First-principles data

formula	space group	system	method	remark	result	experiment
AlCN2	P63/mmc, hexagonal	-	PET-OMAD-S (machine-learned potential)	without LO-TO splitting	highest-frequency Γ mode without LO–TO splitting 1878 cm-1	-
La4CuInO8	C2/m, monoclinic	-	GGA-PBEsol	doubtful: the gap is so narrow that the bands may be crossed or inverted	computed bandgap 0.12 eV	-
Al2ZrO5	Cmcm	-	r²SCAN	-	a 3.633 Å; unit-cell parameter b 9.535 Å; lattice parameter c 10.30 Å; mass density 4.193 g cm⁻³; average nearest-neighbour interatomic distance 1.883 Å; smallest first-neighbour distance of aluminum 1.816 Å	-
Ba3SrZr2Hf2O12	I4mm	-	SevenNet-0 (machine-learned potential)	-	ΔHf -3.34 eV atom⁻¹	-
Ce2NAs	P3m1, trigonal	lattice fixed to that of Y2NAs	GGA-PBEsol	-	magnetic moment 0.50 μB per atom	-
boron antimonide (BSb)	-	two-dimensional (2D) nanosheet, isotropic in-plane strain of -1%	GGA-PBE	-	electron affinity χ 4.24 eV	-
TiTaO4	Pmn21, orthorhombic	-1% biaxial strain parallel to (100)	GGA-PBE	-	volume 11.3 Å3/atom	-
hexagonal barium vanadium sulfide	P63/mmc, hexagonal	-	GGA-PBE	-	ΔHf -1.39 eV atom⁻¹	-
NbMoN2	P-3m1, trigonal	+2% biaxial strain parallel to (0001)	AM05	-	volume 10.5 Å3/atom	-
zirconium silicon sulfide (ZrSiS)	P4/nmm, tetragonal	+2.4% biaxial strain parallel to (001)	r²SCAN	without LO-TO splitting	highest-frequency Γ mode without LO–TO splitting 345 cm-1	unstrained ZrSiS (tetragonal PbFCl-type, P4/nmm): highest zone-centre phonon = 347 cm⁻¹ (single crystal, 300 K, Raman spectroscopy)
In3AsSb2	I-4m2, tetragonal	+0.75% biaxial strain parallel to (100)	MACE-MPA-0 (machine-learned potential)	-	energy relative to the unstrained structure 0.938 meV per atom; average in-plane stress (tensile positive) 0.593 GPa	-
cubic zirconium dioxide	-	-	LDA	-	volume 10.6 Å3/atom	volume = 11.34 Å³/atom (diffraction)
W2Mo2Se7Te	Pm	-	PET-OMAD-S+D3(BJ) (machine-learned potential)	-	ΔHf -0.56 eV atom⁻¹	-
CSi7	P-4m2, tetragonal	-	GFN1-xTB (tight binding)	-	electronic DOS in a window of about ±0.2 eV centered on the Fermi energy 0.031 states/eV per atom; VRH shear modulus G 54.40 GPa; Young's modulus (Voigt–Reuss–Hill average) 139.5 GPa; C11 193.1 GPa; C12 54.00 GPa; C13 78.74 GPa	-
TaNb3C2N2	Pmm2, orthorhombic	-	r²SCAN	-	a 2.863 Å; unit-cell parameter b 6.018 Å; lattice parameter c 5.188 Å; mass density 9.507 g cm⁻³; average nearest-neighbour interatomic distance 2.240 Å; smallest first-neighbour distance of niobium 2.233 Å	-
B2 TiPd	Pm-3m, cubic	-	AM05	-	ΔHf -0.46 eV atom⁻¹	-